{"compound": "tetragonal Mn3GdSr2O8", "space_group": "P4/mmm", "method": "PBE+U", "mean atomic volume [Å³/atom]": 12.9}
{"compound": "monoclinic W2S3Se", "space_group": "Cm", "system": "-1.5% uniaxial strain along [010]", "method": "MACE-MPA-0+D3(BJ) (machine-learned potential)", "mean atomic volume [Å³/atom]": 18.2}
{"compound": "monoclinic AlB2N3", "space_group": "C2/m", "system": "at 1.5 GPa", "method": "r2SCAN+rVV10", "mean atomic volume [Å³/atom]": 9.9}
{"compound": "antiperovskite Sc3BIn", "lab value": "volume 18.96 Å³/atom (diffraction)", "method": "BLYP", "mean atomic volume [Å³/atom]": 21.3}